DFT results

Crystal; Space group; System; experimental value; Functional; Result
Nb2S; C2/m; -; -; r2SCAN; magnetization M 0.0 μB per atom
Mg3Hg2Se5; Imm2; neutral Se vacancy, Se-rich; -; r²SCAN+rVV10; energy of formation 2.4 eV
orthorhombic F7MnTlZr; Cmcm; -; F7MnTlZr (P21/m): volume = 15.17 Å³/atom (293 K, diffraction); r²SCAN+U; average volume per atom 15 Å3/atom
(02-27)-oriented rhombohedral In4O9Sr3 surface; R32; -; -; r2SCAN; surface energy per unit area 1.0 J m⁻²
rhombohedral Ca4CoO6; R-3c; -; -; a learned potential, on slabs that it relaxed and DFT didn't; "weighted surface energy ⟨γ⟩ from the Wulff construction (slabs optimised with an ML potential, not with DFT) 1.27 J m⁻²; surface area share of the dominant form in the equilibrium morphology (slabs relaxed by ML potential, not DFT) 41 %; Wulff shape flatness (MLIP-relaxed slabs, no DFT relaxation) 1; elongation of the equilibrium crystal shape from slabs relaxed with a machine-learned potential rather than DFT 1.267; sphericity of the equilibrium crystal shape from slabs relaxed with a machine-learning potential rather than DFT 0.94"
trigonal N2OTi12; P312; -; -; r2SCAN; "mass density 4.73 g/cm^3; crystal binding energy relative to isolated atoms 5.54 eV/atom; D(EF) 0.781 per eV per atom"
Ag2ZnGeS4; I-42m; -; band gap = 2.5 eV (tetragonal); HSE06; calculated energy band gap 1.7 eV
monoclinic Ca3Ga2N4; C2/c; -; -; HSE06; calculated minimum direct band gap 3.17 eV
tetragonal Mn2Ni5Si; P4/mmm; -; -; r2SCAN; "modulus of rigidity (G) 82 GPa; tensile modulus 215 GPa"
CsVOF3; Pbam; -; -; r²SCAN+rVV10; "maximum local moment m_max 0.71 μ_B; spontaneous magnetization 0.00 T; magnetic energy difference ΔE = E_other − EFM (lowest-energy other order) -10 meV per magnetic atom"
LuYO2(O2); Cm; -; -; an estimate of Ce³⁺'s light (r²SCAN+U ΔSCF and a learned potential's force constants); "predicted Stokes shift ΔS of the Ce³⁺ activator 0.44 eV; estimated spectral width of each of the two luminescence bands of trivalent cerium at 300 K 305 meV"
monoclinic La5Li4O12Sr3; Pm; -; -; r²SCAN+rVV10; bulk modulus B 114 GPa
SrZnSnSe4; Ama2; -; SrZnSnSe4 (orthorhombic): band gap = 2.14 eV; DD-r²SCANH with spin-orbit coupling; calculated energy band gap 3.0 eV
orthorhombic HfOZr; Pmn21; -; -; r2SCAN; "surface energy of the most stable facet and termination 1.39 J m⁻²; Φ (lowest-energy face, lowest-energy termination) 4.02 eV"
orthorhombic MnNi4; Cmmm; -; MnNi4 (alloy, Fm-3m): Young's modulus = 191 GPa (nanoindentation); r²SCAN+rVV10; "modulus of rigidity (G) 104 GPa; tensile modulus 266 GPa"
orthorhombic Ni2Os; Immm; -; -; r2SCAN; formation energy from the elements 0.2 eV/atom